Calculated properties

K9Eu3Si12O32F2 (P-1, no. 2) was studied in DFT (r2SCAN), where its ΔHf equals -2.9 eV atom⁻¹.

Within r²SCAN+rVV10, Sr2SI2 (R-3m, no. 166) is found to have a ΔHf of -2.1 eV atom⁻¹.

Sr5SnSi2 (I4/mcm) was studied in DFT (r2SCAN), where its ΔHf equals -0.6 eV atom⁻¹.

Within r²SCAN+rVV10, CsCuS4 (P212121) is found to have a ΔHf of -0.6 eV atom⁻¹.

Ba3CaP2Br2 (Cm, no. 8) was studied in r²SCAN+rVV10, where its ΔHf equals -1.8 eV atom⁻¹.

Sc2PuI6 (C2/m, no. 12) was studied in r²SCAN+rVV10, where its ΔHf equals -1.3 eV atom⁻¹.

Within DFT (r2SCAN), Ca5Pa3N8 (R-3m, no. 166) is found to have a ΔHf of -1.6 eV atom⁻¹.

Within DFT (r2SCAN), Zr11Pt4Zn9 (Cmmm, no. 65) is found to have a ΔHf of -0.6 eV atom⁻¹.

Within DFT (r2SCAN), ZrRh4Al5 (P4/mmm, no. 123) is found to have a ΔHf of -1.0 eV atom⁻¹.

Within DFT (r2SCAN), GaTaO4 (Pna21, no. 33) is found to have a ΔHf of -2.7 eV atom⁻¹.

Within DFT (r2SCAN), Cr2Mn5N2 (C2/m, no. 12) is found to have a ΔHf of -0.3 eV atom⁻¹.

ScNb2Al (P4/mmm, no. 123) was studied in DFT (r2SCAN), where its ΔHf equals -0.2 eV atom⁻¹.

Within DFT (r2SCAN), CuIrS2 (C2/m) is found to have a ΔHf of -0.4 eV atom⁻¹.

Within DFT (r2SCAN), NbCrSi (P-62m, no. 189) is found to have a ΔHf of -0.5 eV atom⁻¹.

Within r²SCAN+U, Sr2CoPdO5 (Cmc21) is found to have a ΔHf of -1.9 eV atom⁻¹.

Ag2Cu2F7 (Fd-3m, no. 227) was studied in DFT (r2SCAN), where its ΔHf equals -1.6 eV atom⁻¹.

Within r²SCAN+rVV10, HgSb2 (Cmcm, no. 63) is found to have a ΔHf of 0.1 eV atom⁻¹.

Within r²SCAN+rVV10, Rb2BiHBr6 (Cm, no. 8) is found to have a ΔHf of -1.2 eV atom⁻¹.

Within r²SCAN+rVV10, NaBaTbBr6 (P-31c) is found to have a ΔHf of -2.2 eV atom⁻¹.

Ca2PdZn3Ge4 (P-4m2, no. 115) was studied in DFT (r2SCAN), where its ΔHf equals -0.4 eV atom⁻¹.

Within r²SCAN+rVV10, C4H10Cl2NOP (P21/c, no. 14) is found to have a ΔHf of -0.5 eV atom⁻¹.

La2AgBi4 (P-4m2, no. 115) was studied in r²SCAN+rVV10, where its ΔHf equals -0.7 eV atom⁻¹.

Within DFT (r2SCAN), Fe5Rh (P4/mmm) is found to have a ΔHf of -0.1 eV atom⁻¹.

Within r²SCAN+rVV10, Rb2CoPt2S4 (C2/m) is found to have a ΔHf of -0.8 eV atom⁻¹.

RbTlNpF6 (P-31c, no. 163) was studied in DFT (r2SCAN), where its ΔHf equals -3.3 eV atom⁻¹.

Within r²SCAN+rVV10, Cs2YAgAt6 (Fm-3m, no. 225) is found to have a ΔHf of -1.2 eV atom⁻¹.

Cu2O(SO4) (Pnnm, no. 58) was studied in DFT (r2SCAN), where its ΔHf equals -1.0 eV atom⁻¹. Experiment gives Cu2O(SO4) (C2/m) a formation enthalpy of -917 kJ/mol (powder, 298.15 K, HCl solution calorimetry).

Sr2Au3Al4Ge (P-4m2, no. 115) was studied in DFT (r2SCAN), where its ΔHf equals -0.6 eV atom⁻¹.

RbTi2Cl6 (C2/m, no. 12) was studied in r²SCAN+U+rVV10, where its ΔHf equals -2.0 eV atom⁻¹.

BaNiSi2 (Pmmn, no. 59) was studied in DFT (r2SCAN), where its ΔHf equals -0.6 eV atom⁻¹.

Within DFT (r2SCAN), Ca2ZrPt7P3 (I-4m2) is found to have a ΔHf of -1.1 eV atom⁻¹.

Within r²SCAN+rVV10, NaCa2ScCl8 (P2/m, no. 10) is found to have a ΔHf of -2.6 eV atom⁻¹.